First-principles data

With DFT-PBE, we obtain for Cu₄Ni (space group C2/m, monoclinic) (-1.5% biaxial strain in the (001) plane) a lattice constant a of 8.322 Å, a length of lattice vector b of 2.512 Å, a c-axis lattice parameter of 6.267 Å, a theoretical density of 8.991 g/cm^3, a nearest-neighbor distance averaged over all atoms of 2.498 Å and a distance from nickel to the closest atom in its first coordination shell of 2.512 Å. Calculations on ZnNaHBr₂ (space group Pmmm, orthorhombic) with PBEsol+D3(BJ) yield a volume per atom of 18.8 Å³/atom. Calculations on BAl₅N₅P (space group P3m1, trigonal) (+1.6% uniaxial strain along [0001]) with DFT (LDA) (remark: doubtful) yield an average electron effective mass of 0.66 m0. In the lab, unstrained HfO2 (Pbca) shows a volume of 11.04 Å³/atom (diffraction). With SevenNet-0 (machine-learned potential), we obtain for HfO₂ (space group Pbca, orthorhombic) (+2.4% biaxial strain in the (001) plane) a volume per atom of 12.0 Å³/atom. Calculations on PbGeS₄ (space group Cmmm, orthorhombic) with DFT-PBE yield a density of states within about 0.2 eV of the Fermi energy of 0.455 states/eV per atom. Calculations on Ge₃N₄ (space group P31c, trigonal) (+1.2% uniaxial strain along [0001]) with DFT (LDA) yield a harmonic average of the effective mass of holes over crystal directions of 1.437 m0. With PBE+D3(BJ), we obtain for ReMo₂WSe₈ (space group P6̄m2, hexagonal) (remark: doubtful: the average over energy may be far from the value at the Fermi level itself, and can even change the other way) a density of states within about 0.4 eV of the Fermi energy of 0.256 states/eV per atom. Calculations on Al₂GaInP₄ (space group Pm, monoclinic) with HSE06@PBE yield a calculated E_g^dir of 2.248 eV.